DFT results

| Crystal | Space group | Case | Method | Remark | Result | expt. |
|---|---|---|---|---|---|---|
| triclinic W<sub>8</sub>NbMo | P-1, no. 2 | -1.5% biaxial strain in the (001) plane | DFT (r2SCAN) | - | average volume per atom 15.8 Å³/atom | - |
| cubic BaLaGa<sub>2</sub>O<sub>6</sub> | Fm-3m, no. 225 | - | SevenNet-l3i5 (machine-learned potential) | - | Hill shear modulus 67.25 GPa; polycrystalline Young's modulus (Hill) 175.9 GPa; C<sub>11</sub> 234.1 GPa; C<sub>12</sub> 111.8 GPa; C<sub>44</sub> 71.65 GPa; ν (Hill average) 0.308 | - |
| rhombohedral CdScAsS | R3m, no. 160 | - | DFT (r2SCAN) | - | average volume per atom 26.9 Å³/atom | - |
| tetragonal VPtGa<sub>2</sub> | P4/mmm, no. 123 | - | PET-OMat-S (machine-learned potential) | - | C<sub>44</sub> 43.70 GPa; ν (Hill average) 0.377; polycrystalline longitudinal sound velocity 4.298 km s⁻¹; S-wave velocity of the polycrystalline material 1.907 km s⁻¹; Debye temperature from elastic constants 261.2 K | - |
| tetragonal Bi<sub>2</sub>OS<sub>2</sub> | P4/nmm, no. 129 | - | optB88-vdW | - | calculated energy gap 1.03 eV | optical gap = 0.99 eV (from a Tauc plot that assumes a direct transition, at an unstated temperature, by diffuse reflectance, on a powder) |
| chalcopyrite CdSnAs<sub>2</sub> | I-42d, no. 122 | -1.5% biaxial strain in the (100) plane | DFT (r2SCAN) | without LO-TO splitting | ω<sub>max</sub>(Γ) 230 1/cm | - |
| tetragonal Ta<sub>4</sub>Nb<sub>3</sub> | I4/mmm, no. 139 | - | DFT (r2SCAN) | - | enthalpy of formation 0.00 eV/atom | - |
| orthorhombic K<sub>2</sub>AgI<sub>2</sub>Br | Immm, no. 71 | - | TASK | - | conduction-band effective mass 0.52 m0 | - |